Computed values

MoAg (Cmmm, No. 65) (biaxial ε∥ = +2.4%, (010) plane) was studied in PBEsol, where its density of states N(E) averaged over approximately EF ± 0.2 eV equals 0.659 states/eV per atom, its mean magnitude of the group velocity on the Fermi surface equals 5.633 10⁵ m/s, its elastic strain energy equals 4.456 meV atom⁻¹ and its mean biaxial stress (tension positive) equals 1.791 GPa. Measurements on unstrained SnSe2 (P-3m1) find a smallest direct gap of 1.62 eV (optical measurement). Within HSE06@PBE, CdI2-type SnSe2 (+3% shear deformation between [1-100] and [11-20]) is found to have a theoretical Eg^dir of 1.459 eV. Within r2SCAN, InGa2Bi3 (P3m1, No. 156) (biaxial ε∥ = +0.8%, (0001) plane) is found to have a density of states N(E) averaged over approximately EF ± 0.2 eV of 0.077 states/eV per atom. Experimentally, Ca3GeN (Pm-3m) has a volume of 21.53 Å³/atom (diffraction). antiperovskite Ca3GeN was studied in PBE, where its volume equals 22.4 Å³/atom. La2PbSnO6 (R-3, No. 148) (+1.2% axial strain in the [11-20] direction) was studied in PBE, where its strain averaged over the two transverse directions equals -0.389 %. Within HSE06@PBE, a two-dimensional crystal of In2TeSe (remark: doubtful) is found to have a conduction band minimum below the vacuum level of 3.99 eV. When Rb (Im-3m) is measured, the density is 1.52 g/cm³ (printed as specific gravity). face-centered cubic Rb was studied in PBEsol, where its mass per unit volume equals 1.638 g cm⁻³, its mean nearest-neighbour (NN) spacing equals 4.967 Å, its lattice parameter a equals 7.025 Å and its Rb-site bond length averaged over the 12 nearest neighbours equals 4.967 Å. BaSrHf2O6 (Cmmm, No. 65) (under uniaxial strain of +1.5% in the [100] direction, other dimensions fixed) was studied in AM05, where its theoretical band gap equals 3.48 eV. As measured, BaZrO3 (Pm-3m) has a volume of 14.73 Å³/atom (diffraction). Within PBE, cubic BaZrO3 (Pm-3m) is found to have a volume of 15.2 Å³/atom. Within r2SCAN, Mo2SeTe3 (P3m1, No. 156) (remark: doubtful: it includes the strain energy of another functional's geometry) is found to have a formation energy from the elements of -0.39 eV atom⁻¹. Within PBEsol, CrFe4B2Si (I4/mcm, No. 140) (at a pressure of 10 GPa) is found to have a volumetric change of -4.123 %. Within HSE06, Al3GaAs4 (P-43m, No. 215) (biaxial ε∥ = +4.5%, (111) plane) (remark: doubtful: it includes the strain energy of another functional's geometry) is found to have an elastic strain energy of 67.20 meV atom⁻¹. Within SevenNet-l3i5+D3(BJ) (machine-learned potential), InAl3O6 (R3) is found to have a volume of 9.6 Å³/atom. Within PBEsol, HfVO4 (R-3m, No. 166) (in the HfSnO4 lattice) is found to have a mean nearest-neighbour (NN) spacing of 2.164 Å and a V-site bond length averaged over the 8 nearest neighbours of 2.154 Å. WMoSe4 (P-6m2, No. 187) was studied in optB88-vdW, where its formation energy from the elements equals -0.59 eV atom⁻¹. ScCu2GaO4 (P-3m1) (-3% biaxial strain in the (0001) plane) was studied in PBEsol+U, where its conduction-band effective mass equals 0.43 m_e. Within r2SCAN, a two-dimensional crystal of Bi is found to have a mean 2D Young's modulus of 23.95 N/m. Within PBE, Hg2SeTe (R3m) (on the lattice of Cd2SeTe) (remark: without LO-TO splitting) is found to have a top zone-centre optical mode of 154 1/cm. NdSH (P4/nmm) was studied in SevenNet-0 (machine-learned potential), where its volume equals 17.4 Å³/atom. Within PBEsol, Mo3TlTe3 (P63/m, No. 176) ((10-10)-plane biaxial strain: -1.5%, cell clamped out of plane) is found to have a mean nearest-neighbour (NN) spacing of 2.828 Å, a shortest Te–X distance (X in the first shell) of 2.807 Å and a first-shell Te bond distance (max.) of 2.832 Å. In experiments on Mo0.25W0.75S2 (alloy, P63/mmc), the band gap is 2.27 eV (1 layer, 300 K, scanning tunnelling spectroscopy). W3MoS8 (P-6m2, No. 187) (biaxial ε∥ = -4.5%, (0001) plane) was studied in GW (G0W0@PBEsol), where its theoretical band gap equals 1.42 eV. Within r²SCAN+SOC, Ba2CaTeO6 (Fm-3m, No. 225) (at a pressure of 12 GPa) (remark: doubtful) is found to have a reciprocal of the direction-averaged inverse hole effective mass of 1.504 m_e. thortveitite-type Mg2As2O7 was studied in PBEsol (remark: doubtful), where its frequency of the lowest Γ-point optical mode (negative values denote imaginary frequencies) equals -95.79 1/cm. Within PBEsol, Ca2SnSb (Amm2, No. 38) (biaxial ε∥ = +2.4%, (010) plane) is found to have a lattice parameter a of 4.324 Å, a b-axis length of 4.632 Å, a lattice parameter c of 11.93 Å, a mass per unit volume of 4.458 g cm⁻³, a mean nearest-neighbour (NN) spacing of 3.134 Å and a shortest Ca–X distance (X in the first shell) of 3.209 Å. HfNbCN (R3m, No. 160) (-1.5% axial strain in the [1-100] direction) was studied in CHGNet 0.3.0 (machine-learned potential), where its volume equals 11.6 Å³/atom. FeCo3 (Pmm2, No. 25) (biaxial ε∥ = +1%, (001) plane) was studied in TPSS, where its net magnetization equals 1.81 Bohr magnetons per atom. KGaGeO4 (P63, No. 173) was studied in PBEsol, where its frequency of the lowest Γ-point optical mode (negative values denote imaginary frequencies) equals -71.90 1/cm, its mean electronic dielectric constant ε∞ equals 2.908, its n∞ (orientational average) equals 1.705 and its double refraction (ne − no) equals -0.016. Within vdW-DF, Co3TlN (Pm-3m, No. 221) (treated as non-magnetic) is found to have a volume of 12.2 Å³/atom. SnSi3 (P-3m1, No. 164) was studied in RPBE, where its frequency of the lowest Γ-point optical mode (negative values denote imaginary frequencies) equals 47.91 1/cm. Within mBJ, ScGaSi2O7 (C2, No. 5) is found to have a conduction-band effective mass of 2.32 m_e. HfW2N3 (P2/m, No. 10) was studied in PET-OMat-S (machine-learned potential), where its frequency of the lowest Γ-point optical mode (negative values denote imaginary frequencies) equals -234.2 1/cm. TiGeSi2N4O2 (P1, No. 1) was studied in PBE (remark: doubtful), where its reciprocal of the direction-averaged inverse hole effective mass equals 2.812 m_e.